DFT results

Within DFT (PBEsol), an isolated sheet of GaAlO3 (remark: doubtful) is found to have an ionisation energy of 8.48 eV.
Within hybrid DFT (HSE06), NbZrCrN3 [P3m1] is found to have a net magnetization of 0.00 μB per atom.
Within DFT (r2SCAN), Sc2Al3BN6 [Cm] (remark: doubtful) is found to have a hole effective mass (harmonic mean over directions) of 3.947 m0.
Within DFT (PBE), NaPdNi2Sb2 [Cmmm] is found to have a maximum spin magnetic moment on a single atom of 0.000 μB.
WV3Se4Te4 [P3m1] was studied in rVV10, where its mean atomic volume equals 23.8 Å³/atom.
CuGaPCl [R3m] (+1.5% [0001] uniaxial strain) was studied in PET-MAD-S 1.6 (machine-learned potential), where its mean atomic volume equals 20.4 Å³/atom.
As measured, NbO2 (I41/a) at ambient pressure has a volume of 11.71 Å³/atom (diffraction). rutile NbO2 (6 GPa) was studied in revPBE, where its mean atomic volume equals 11.8 Å³/atom.
Within DFT (PBE), Na2CuSi2O6 [P21/c] (remark: doubtful) is found to have a hole effective mass (harmonic mean over directions) of 9.335 m0.
Y2CuO4 [I4/mmm] (with the lattice vectors of Gd2CuO4) was studied in revTPSS, where its calculated VBM–CBM gap equals 0.00 eV.
AgNiAsCl [R3m] (biaxial ε∥ = -0.8%, (0001) plane) was studied in DFT (PBE), where its lattice strain perpendicular to the (0001) planes equals 0.730 %.
NbMo3O8 [Cmmm] was studied in DFT (r2SCAN) (remark: doubtful: it includes the strain energy of another functional's geometry), where its heat of formation equals -2.24 eV per atom.
When LaYS3 (P21/m) is measured, the band gap is 2.0 eV (at an unstated temperature). LaYS3 [P3m1] was studied in hybrid DFT (HSE06), where its calculated VBM–CBM gap equals 2.98 eV.